{"formula": "As", "sg": "Pm-3m", "xc": "r2SCAN", "atomic volume [Å³/atom]": 19.8, "measured": "As (R-3m): volume = 21.33 Å³/atom (78 K, diffraction)"}
{"formula": "ZrCr6Ge6", "sg": "P6/mmm, No. 191", "xc": "PBEsol+DMFT", "maximum dynamically screened moment of a d shell in the paramagnetic state [Bohr magnetons]": 0.438, "maximum instantaneous local moment of a d shell [Bohr magnetons]": 1.983, "QP mass enhancement": 1.413}
{"formula": "Nb3Ta7", "sg": "C2/m, No. 12", "xc": "PBEsol", "density of states within about 0.2 eV of the Fermi energy [states/eV per atom]": 1.344}
{"formula": "Hf7AlC2N2", "sg": "Pmm2, No. 25", "case": "-1.5% biaxial strain in the (001) plane", "xc": "LDA", "density of states within about 0.4 eV of the Fermi energy [states/eV per atom]": 0.490}
{"formula": "Ti2FeIr2PdTl2", "sg": "P-4m2", "xc": "TM", "formation energy from the elements [eV/atom]": -0.19}
{"formula": "Ba3IrO6", "sg": "C2/m, No. 12", "case": "+2.4% biaxial strain in the (010) plane", "xc": "r2SCAN", "atomic volume [Å³/atom]": 17.3}
{"formula": "Fr2HfH6", "sg": "P-3m1, No. 164", "xc": "HSE06", "incompressibility [GPa]": 12}
{"formula": "C8H32B6CrO2", "sg": "P2_1/c, No. 14", "xc": "PBEsol", "remark": "not the ground state; doubtful: the run may have ended in a false, metastable or unconverged electronic or spin state", "maximum site-projected spin moment [Bohr magnetons]": 1.806}
{"formula": "MgTe", "sg": "F-43m", "case": "-3% uniaxial strain along [111]", "xc": "r2SCAN", "computed energy band gap [eV]": 2.98, "measured": "unstrained MgTe (F-43m): band gap = 3.5 eV (quoted in the Experimental column of Table 1)"}
{"formula": "MgTi3Ni4", "sg": "R-3m, No. 166", "xc": "PBEsol", "incompressibility [GPa]": 147}
{"formula": "C3H6N8O", "sg": "P2_1/c, No. 14", "xc": "r2SCAN+D3(BJ)", "remark": "without LO-TO splitting", "highest-frequency Γ mode without LO–TO splitting [1/cm]": 3419}
{"formula": "ScIr2Cd", "sg": "Fm-3m", "xc": "r2SCAN", "elastic tensor component C44 [GPa]": 104.3, "ν_H": 0.335, "longitudinal wave velocity of the polycrystalline aggregate [km s⁻¹]": 4.483, "polycrystalline shear wave velocity [km s⁻¹]": 2.232, "Debye characteristic temperature from elastic data [K]": 292.1}